Calculated properties

K3Rh2IrO6 (space group C2/m) / r²SCAN / average volume per atom: 13 Å^3/atom
Zn2InSb2 (space group P-3m1) / r2SCAN+rVV10 / average volume per atom: 24 Å^3/atom
Cs3Pb2CdBr9 (space group P-3m1) / r2SCAN+rVV10 / average volume per atom: 38 Å^3/atom
NiPd3Ge4 (space group Pm, No. 6) / r²SCAN / average volume per atom: 15 Å^3/atom
KLiUSe3 (space group Cmcm, No. 63) / r2SCAN+rVV10 / average volume per atom: 27 Å^3/atom
TlH2I (space group Pmmn, No. 59) / r2SCAN+rVV10 / average volume per atom: 25 Å^3/atom
Sr2IrPtSn4 (space group Amm2, No. 38) / r²SCAN / average volume per atom: 25 Å^3/atom
Ba8PdIn2 (space group C2/m) / r²SCAN / average volume per atom: 44 Å^3/atom
LaPdAg4 (space group F-43m, No. 216) / r²SCAN / average volume per atom: 20 Å^3/atom
PdC4N2H6Br2 (space group P21/c, No. 14) / r2SCAN+rVV10 / average volume per atom: 14 Å^3/atom [experiment: volume = 14.79 Å³/atom (173 K, diffraction)]
RbEu3F10 (space group Fm-3m, No. 225) / r²SCAN / average volume per atom: 15 Å^3/atom [experiment: volume = 14.83 Å³/atom (diffraction)]
UPdSi (space group Pnma) / r²SCAN / average volume per atom: 19 Å^3/atom